HSE gives a neutral Zr vacancy (V_Zr) in cubic MgZrRhIn (space group F4̄3m) (vs. pure elements, 32 atoms/cell) (remark: doubtful: it includes the strain energy of another functional's geometry) a defect formation energy of 0.5 eV. MACE-MPA-0 (machine-learned potential) gives a neutral Pt vacancy (next to 8 Ni and 4 Pt) in NiPt (space group C2/m) (32-atom cell, Ni-rich) a defect formation energy of 1.5 eV. PET-MAD-S 1.6 (machine-learned potential) predicts that tetragonal Ca₃Mg₂Al (space group P4/mmm) has a G_Hill of 17.60 GPa, a modulus of elasticity (Hill average) of 43.81 GPa, an elastic stiffness constant C11 of 39.58 GPa, an elastic stiffness constant C12 of 20.55 GPa, an elastic stiffness constant C13 of 25.14 GPa and an elastic stiffness constant C33 of 36.52 GPa. optB88-vdW gives Bi substituting for Sn (site 2 of 2) in MgSn4Se5 (space group C2/m) (1 in 12) a near-Fermi-level density of states (DOS, window half-width ≈ 0.4 eV) of 0.188 states/eV per atom. MACE-MPA-0 (machine-learned potential) predicts that the (11-20) surface of BiInO3 (space group R3c) (8.8 Å film) has a surface energy per unit area of 0.8 J m⁻². r²SCAN predicts that Nb-site Fe (Fe_Nb) in β-W-type Nb₃In (1 of 24 replaced) has a ΔE_sub of 0.5 eV. SevenNet-0 (machine-learned potential) predicts that tetragonal Zr₃Fe₂Cu (space group P4/mmm) has a volume per atom of 17 Å³/atom. HSE gives α-B (space group R-3m) a unit cell dimension a of 4.878 Å and a length of lattice vector c of 12.49 Å. Experiment gives it a = 4.917, c = 12.593 Å (alpha, rhombohedral, single crystal, 300 K, hexagonal setting, single-crystal X-ray diffraction). r²SCAN gives the (110) surface of Mg3Y2 (space group P4/mmm) (10.5 Å film) a mean nearest-neighbour (NN) spacing of 3.201 Å, a film thickness (nucleus to nucleus) of 8.131 Å and a minimum nearest-neighbour distance of 3.064 Å. HSE12s gives the (001) surface of K2Ag2GeS4 (space group Fddd) (20.7 Å film) a calculated band gap of 3.1 eV. r2SCAN+rVV10 gives tetragonal Rb₂MgCl₂Br₂ (space group I4/mmm) a conduction-band effective mass of 0.37 m₀. r²SCAN predicts that monoclinic RuSeTe (space group P2₁/c) has a ΔEf of -0.4 eV/atom.